Calculated properties

Q: What does DFT (PBE) give for a neutral N interstitial in willemite-II Si3N4 (space group I-43d) (28-atom cell, N-rich) (remark: doubtful: it includes the strain energy of another functional's geometry)?
A: The formation energy is 5.33 eV.

Task: estimate the DFT (PBEsol) result for yttrium niobate (YNbO4) (space group P21).
Answer: mean electron effective mass 1.49 electron masses

Task: estimate the PET-OMat-S (machine-learned potential) result for PdPt7Se8 (space group Pm).
Answer: volume 20.4 Å³ per atom

Task: estimate the HSE06@PBE result for a 2D sheet of SrBiS2F (space group P4/nmm) (1 ML).
Answer: calculated smallest direct gap 1.284 eV
When SrBiS2F (P4/nmm) is measured, the optical gap is 1.07 eV (at an unstated temperature, by optical absorption, on a powder).

Task: estimate the SevenNet-0 (machine-learned potential) result for a neutral B vacancy in wurtzite BP (space group P63mc) (36-atom cell, B-rich).
Answer: formation energy 1.96 eV

Q: What does WC give for TiNbO4(100) (space group I-4m2) (thickness t = 7.8 Å) (remark: doubtful: it includes the strain energy of another functional's geometry)?
A: The surface energy is 0.65 J/m².

Task: estimate the DFT (PBEsol) result for ordered NiGe0.5Si0.5(001) (space group P21) (thickness t = 13.8 Å).
Answer: calculated band gap 0.00 eV

Q: What does DFT (PBE) give for ordered Hf0.5Ti0.5S2 (space group P21212)?
A: The hole mass (harmonic mean over directions) is 0.240 m_e, the shear modulus (Hill average) is 40.78 GPa, the Young's modulus (Hill average) is 99.65 GPa and the highest zone-centre vibration of the computed cell is 382.8 cm⁻¹.

Q: What does DFT (PBE) give for Cu2ZnPbS4(100) (space group I-4) (thickness t = 13.9 Å)?
A: The mean distance to the nearest neighbour is 2.311 Å, the distance between the film's outermost nuclei is 13.71 Å and the shortest distance between two atoms is 2.183 Å.

Q: What does BLYP give for Ga substituting for Sn (site 2 of 2) in ZnCdSn2O6 (space group R3) (1 in 8)?
A: The calculated widest gap near the Fermi level is 1.520 eV and the calculated gap between filled and empty levels is 0.000 eV.

Task: estimate the DFT (PBE) result for zircon-type BNbO4(110) (thickness t = 8.9 Å).
Answer: calculated smallest direct gap 2.645 eV

Task: estimate the DFT (PBE) result for bismuth on the silicon site (BiSi) in disilicon dinitride oxide (Si2N2O) (space group Cmc21) (12.5% Bi doping).
Answer: net spin moment of the cell 1 μB and largest spin moment on one atom 0.165 μB